Computed values

Task: estimate the GGA-PBEsol result for GaAlAg$_2$STe$_3$ [P1].
Answer: conduction-band effective mass 0.10 m_e

Task: estimate the HSE12s result for SbAlTe3 [P21/m] (remark: doubtful: the gap is so narrow that the bands may be inverted).
Answer: conduction-band effective mass 0.21 m_e

Task: estimate the PBEsol+D3(BJ) result for CdK$_2$GeSe$_2$S$_2$ [C2] (remark: doubtful).
Answer: conduction-band effective mass 0.53 m_e

Task: estimate the r2SCAN meta-GGA result for Mg$_3$Te$_2$Se [Immm] (remark: doubtful).
Answer: conduction-band effective mass 0.25 m_e

Q: What does LMBJ give for chalcopyrite cadmium germanium arsenide?
A: The conduction-band effective mass is 0.05 m_e.
Experiment gives it an electron mass of 0.02 m_e.

Task: estimate the r2SCAN meta-GGA result for AgCuIn$_{2}$Te$_{4}$ [#121] (remark: doubtful: the gap is so narrow that the bands may be inverted).
Answer: conduction-band effective mass 0.03 m_e

Q: What does DFT-LDA give for an ultrathin sheet of PbCa$_2$I$_6$ [P$\bar{3}$1m] (2 layers)?
A: The conduction-band effective mass is 0.77 m_e.

Task: estimate the MS-PBEl result for TiRb$_2$Cl$_4$Br$_2$ [I4/mmm] (remark: doubtful).
Answer: conduction-band effective mass 2.80 m_e

Task: estimate the r2SCAN meta-GGA result for CdCaOS [Pmm2].
Answer: conduction-band effective mass 0.17 m_e

Q: What does r2SCAN meta-GGA give for SnPb5S3Se3 [Cm]?
A: The conduction-band effective mass is 0.16 m_e.

Task: estimate the HISS result for an ultrathin sheet of TiHf$_3$S$_3$Se$_5$ [Pm] (1 layer).
Answer: conduction-band effective mass 0.41 m_e

Task: estimate the PBEsol+U result for V$_2$ScLaO$_8$ [I$\bar{4}$m2].
Answer: conduction-band effective mass 1.17 m_e

Q: What does GGA-PBEsol give for Pb$_2$SrTe$_3$ [Immm]?
A: The conduction-band effective mass is 0.15 m_e.

Task: estimate the optB88-vdW result for RhInF$_6$ [C2/m] (remark: doubtful).
Answer: conduction-band effective mass 2.01 m_e

Q: What does rev-vdW-DF2 give for an ultrathin sheet of WSSe [Pnnm] (1 layer) (remark: doubtful)?
A: The conduction-band effective mass is 0.33 m_e.

Q: What does rVV10 give for YBr3 [R-3]?
A: The conduction-band effective mass is 1.47 m_e.

Task: estimate the r2SCAN+D3(BJ) result for an ultrathin sheet of BiSb$_5$SeTe$_8$ [Cm] (2 layers).
Answer: conduction-band effective mass 0.12 m_e

Task: estimate the r2SCAN+D3(BJ)-ATM result for ordered In$_{0.875}$Ga$_{0.125}$Se [Cm].
Answer: conduction-band effective mass 0.12 m_e

Q: What does BEEF-vdW give for Zn$_3$Cd$_2$S$_2$Se$_3$ [R3m]?
A: The conduction-band effective mass is 0.11 m_e.

Task: estimate the r2SCAN meta-GGA result for InZnCsP$_2$ [C2/m].
Answer: conduction-band effective mass 0.39 m_e

Task: estimate the MS0 result for RaLi$_2$GeTe$_2$Se$_2$ [Fmm2].
Answer: conduction-band effective mass 0.40 m_e

Task: estimate the DFT-LDA result for an ultrathin sheet of zirconium diselenide [P6$_3$mc] (4 layers) (remark: doubtful: the gap is so narrow that the bands may be inverted).
Answer: conduction-band effective mass 0.37 m_e

Task: estimate the r2SCAN+SOC result for MgZn2SSe2 [I-4m2].
Answer: conduction-band effective mass 0.18 m_e

Task: estimate the r2SCAN meta-GGA result for Cd$_2$KCsSb$_2$ [P$\bar{3}$m1].
Answer: conduction-band effective mass 0.04 m_e

Q: What does TM give for BiSc$_3$S$_6$ [P2$_1$/m]?
A: The conduction-band effective mass is 1.17 m_e.

Task: estimate the rSCAN result for Cs2SnBrCl3I2 [Fmm2].
Answer: conduction-band effective mass 0.47 m_e

Task: estimate the BEEF-vdW result for Mo$_2$BaF$_8$ [Immm] (remark: not the ground state; doubtful).
Answer: conduction-band effective mass 0.85 m_e

Task: estimate the optB86b-vdW result for Pt$_2$HfS$_3$Se$_3$ [Cm].
Answer: conduction-band effective mass 0.43 m_e

Task: estimate the r2SCAN+D3(BJ) result for an ultrathin sheet of thiodithiazyl dichloride [P2$_1$] (1 layer).
Answer: conduction-band effective mass 0.85 m_e

Task: estimate the r2SCAN meta-GGA result for Pb$_2$Mg$_2$Se$_3$Te [P1] (remark: doubtful).
Answer: conduction-band effective mass 0.30 m_e

Q: What does r2SCAN+D3(BJ)-ATM give for NaBi2NbO6 [P21/c]?
A: The conduction-band effective mass is 0.96 m_e.

Task: estimate the HISS result for Mn$_2$RbCsBr$_6$ [P$\bar{6}$m2] (remark: not the ground state).
Answer: conduction-band effective mass 1.11 m_e